r2SCAN meta-GGA gives monoclinic KZrSbO₅ in C2/c (on the lattice of KZrPO5) (remark: without LO-TO splitting) a top optical phonon of 916 cm⁻¹. r2SCAN meta-GGA predicts that tetragonal LiZnPO₄ in I4̄ (-1% uniaxial strain along [100]) (remark: without LO-TO splitting) has a top optical phonon of 1027 cm⁻¹. MACE-MPA-0 (machine-learned potential) predicts that K2NiF4-type Ca₂SiO₄ in I4/mmm (+4.5% shear strain between [001] and [100]) (remark: without LO-TO splitting) has a top optical phonon of 689 cm⁻¹. PET-OMAD-S (machine-learned potential) gives orthorhombic Ga₃BAs₂Sb₂ in Pmm2 (remark: without LO-TO splitting) a top optical phonon of 520 cm⁻¹. PET-OMAD-S+D3(BJ) (machine-learned potential) predicts that Sr3Al2O6 in I4/mmm (remark: without LO-TO splitting) has a top optical phonon of 726 cm⁻¹. HSE12s predicts that Y2GaSi2 in Immm (remark: without LO-TO splitting) has a top optical phonon of 391 cm⁻¹. rVV10 gives trigonal AlSnTe₃ in P3̄1m (+1% biaxial strain in the (0001) plane) (remark: without LO-TO splitting) a top optical phonon of 242 cm⁻¹. PET-OMat-S (machine-learned potential) predicts that hexagonal Au₂C in P6₃/mmc (on the lattice of Au2B) (remark: without LO-TO splitting) has a top optical phonon of 244 cm⁻¹. DFT (PBEsol) gives orthorhombic YInO₃ (-0.8% biaxial strain in the (010) plane) (remark: without LO-TO splitting) a top optical phonon of 628 cm⁻¹. In experiments on unstrained YInO3 (P63cm), the highest zone-centre phonon is 611 cm⁻¹ (powder, 295 K, Raman). HSE06 hybrid DFT predicts that orthorhombic HfNb₂Mo₃ in Cmmm (remark: without LO-TO splitting) has a top optical phonon of 232 cm⁻¹. r2SCAN meta-GGA predicts that monoclinic Ti₄CuAgAl₆ in C2/m (remark: without LO-TO splitting) has a top optical phonon of 370 cm⁻¹. DFT (PBEsol) predicts that monoclinic NaTlCdTe₂ in C2/m (remark: without LO-TO splitting) has a top optical phonon of 168 cm⁻¹. DFT (PBEsol) predicts that tetragonal La₂AsO₂ in I4/mmm (on the lattice of Y2AsO2) (remark: without LO-TO splitting) has a top optical phonon of 533 cm⁻¹. DFT (PBEsol) gives γ-P₃N₅ (at 4 GPa) (remark: without LO-TO splitting) a top optical phonon of 1165 cm⁻¹. rVV10 gives hexagonal WMo₂Se₂Te₄ in P6̄m2 (-4.5% biaxial strain in the (0001) plane) (remark: without LO-TO splitting) a top optical phonon of 288 cm⁻¹. PET-OMAD-S (machine-learned potential) gives trigonal Ba₃Zn₂ in P3̄m1 (remark: without LO-TO splitting) a top optical phonon of 100 cm⁻¹. AM05 gives Na2LiRhH6 in P-3m1 (+0.8% biaxial strain in the (0001) plane) (remark: without LO-TO splitting) a top optical phonon of 1897 cm⁻¹. PET-OMAD-S (machine-learned potential) gives orthorhombic In₅P₂As₂Sb in Imm2 (remark: without LO-TO splitting) a top optical phonon of 300 cm⁻¹. SG4 gives tetragonal LiSr₂PO in P4/mmm (remark: without LO-TO splitting) a top optical phonon of 388 cm⁻¹. r2SCAN meta-GGA predicts that BaTiO3 in R-3 (remark: without LO-TO splitting) has a top optical phonon of 686 cm⁻¹. In experiments on BaTiO3 (P4mm), the highest zone-centre phonon is 515 cm⁻¹ (single crystal, Raman). DFT (PBEsol) gives orthorhombic La₄CuIn₃ in Pmm2 (remark: without LO-TO splitting) a top optical phonon of 169 cm⁻¹. DFT (PBEsol) predicts that Ta8CuRuRh2 in I4/mmm (on the lattice of Zr8CuRuRh2) (remark: without LO-TO splitting) has a top optical phonon of 138 cm⁻¹. PET-OMat-S (machine-learned potential) predicts that Rh3NiGa2 in P-3m1 (+1.5% shear strain between [0001] and [11-20]) (remark: without LO-TO splitting) has a top optical phonon of 233 cm⁻¹. r2SCAN meta-GGA predicts that InAl4N5 in R-3m (at 4 GPa) (remark: without LO-TO splitting) has a top optical phonon of 832 cm⁻¹.